compound; symmetry; case; method; remark; result; experimental value
AgCuS; #62; Mg on the Cu site (Mg(Cu)), 1/8 substitution; PBE; -; energy of substitution -0.84 eV; -
WS2; #194; freestanding sheet, 3-layer stack; PBE; -; ionization potential 5.00 eV; WS2 (R3m): ionisation energy 5.74 eV (film, 1 layer)
GeS; -; freestanding sheet; optB86b-vdW; -; ionization potential 4.63 eV; -
NaNbSe2; #194; +1.2% biaxial strain in the (0001) plane; PBEsol; -; "a-axis lattice constant 3.559 Å; lattice parameter c 14.77 Å"; unstrained NaNbSe2 (P63/mmc): a = 3.476, c = 15.366 Å (diffraction)
ordered Ga0.5Al0.5N(100) surface; #31; 6.3-Å-thick slab; HSE06@PBE; -; computed min. direct gap 3.602 eV; -
ordered Ga0.25Al0.75N(010) surface; #8; 6.3-Å-thick slab; PBE; -; EA 3.22 eV; -
Ti3CN2; P-3m1; B substituting for N, 25% B; r2SCAN; -; density of states within about 0.4 eV of the Fermi energy 0.332 states/eV per atom; -
NiCuAl3; #156; -; PET-OMat-S (machine-learned potential); -; elastic tensor component C44 72.95 GPa; -
KTaO3; #221; neutral vacant Ta site (Va(Ta)), 35 atoms per supercell; mBJ; doubtful; computed largest spacing between adjacent energy levels near the Fermi level 2.317 eV; undoped KTaO3 (Pm-3m): band gap 3.6 eV (powder, diffuse reflectance absorption spectroscopy)
Ga4Al2Sb3As3(010) surface; #8; 6.3-Å-thick slab; PBE; doubtful: it includes the strain energy of another functional's geometry; surface formation energy 0.57 J m-2; -
ScNbC2(10-10) surface; #166; 5.5-Å-thick slab; PBEsol; -; density of states within about 0.2 eV of the Fermi energy 0.724 states/eV per atom; -
ordered HfGe0.5Si0.5O4; #119; N on the O site (N(O)) (next to 1 Si), 12.5% N doping; PBE; -; "total magnetic moment per cell 1 μB; maximum site-projected spin moment 0.514 μB"; -
ordered Si1.5Ge0.5As2O; #1; -; PBEsol; -; average Ge nearest-neighbor distance 1.842 Å; -
ScInO3; R3c; (11-20) surface, 8.1 Å film; r2SCAN; -; computed Eg 2.52 eV; -
HfZrO4; Pmmn; (010) surface, 3.6 Å film; HSE06@PBE; -; ionization potential 7.41 eV; -
HfCr2; P63/mmc; (10-10) surface, 4.3 Å film; r2SCAN+rVV10; -; work function Φ 3.65 eV; -